Crystal  Symmetry  Functional  Cell volume per atom [Å^3/atom]  expt.
Mg3Se2S  Cmc21  DFT (LDA)  25  -
NiAs-type vanadium phosphide  P63/mmc  DFT (PBEsol)  13  volume = 13.62 Å³/atom (diffraction)
Pt3Au2Cu  C2/m  EAM (force field)  15  -
TiW  P21/m  DFT (PBEsol)  16  -
LaScO3 (lanthanum scandate)  C2/m  DFT (LDA)  14  LaScO3 (Pnma): volume = 13.31 Å³/atom (diffraction)
CrMoO6  Pm  PET-OMAD-S+D3(BJ) (machine-learned potential)  14  -
ZnSnO3 (zinc metastannate)  C2/m  SevenNet-l3i5 (machine-learned potential)  14  -
FePdSn4  I422  DFT (PBEsol)  19  -